With HSE06@PBE, we obtain for the (110) surface of stishovite (SiO2) [P42/mnm] (5.9 Å film) a calculated band gap of 6.12 eV. As measured, bulk SiO2 (P42/mnm) has an optical gap of 8.75 eV (single crystal, 290 K, optical absorption threshold).
With PBEsol, we obtain for the orthorhombic Ta3Hf (010) surface [Cmmm] (thickness t = 11.8 Å) a calculated band gap of 0.00 eV.
With rev-vdW-DF2, we obtain for a 2D form of orthorhombic SnSe [Pnma] (4-layer) a calculated band gap of 0.70 eV. Experiment gives SnSe (alpha phase, Pnma) a band gap of 1.4 eV (few layers, film, 6 layers, 4.2 K, scanning tunneling spectroscopy).
Calculations on trigonal Al2SrSi2 [P-3m1] with PBE+D3(BJ) yield a calculated band gap of 0.00 eV.